DFT results

## Cu$_{5}$S$_{3}$Se$_{2}$ [R3m]
PET-OMat-S (machine-learned potential) results
remark: without LO-TO splitting
highest-frequency Γ mode without LO–TO splitting: 300 cm-1

## BaCr$_{2}$Sb$_{2}$S [P4/mmm]
PBEsol results
density: 6.118 g/cm³
mean nearest-neighbour distance: 2.652 Å
a: 4.667 Å
c: 6.442 Å
mean bond length between the Cr site and its 2 nearest neighbours: 2.333 Å

## Na$_{3}$V$_{6}$N$_{11}$ [P4bm]
r2SCAN results
electron effective mass m*: 1.57 m₀

## vacancy-ordered double perovskite Rb$_{2}$ZrCl$_{6}$
r2SCAN results
cell volume per atom: 29.6 Å3/atom
expt.: volume = 29.29 Å³/atom (diffraction)

## tetragonal PbTiO3 [P4mm]
PBE results
ε(0): 32.9
expt.: static permittivity = 200 (perovskite, approximate value)

## Ta$_{5}$NbN$_{6}$ [Cm]
PBE results
density of electronic states g(E) within roughly 0.4 eV on either side of the Fermi level: 0.117 states/eV per atom

## WSiC2 [P3m1]
PBEsol results
cell volume per atom: 11.5 Å3/atom

## K$_{2}$PbCuBr$_{6}$ [Fm-3m]
PBEsol results
cell volume per atom: 31.5 Å3/atom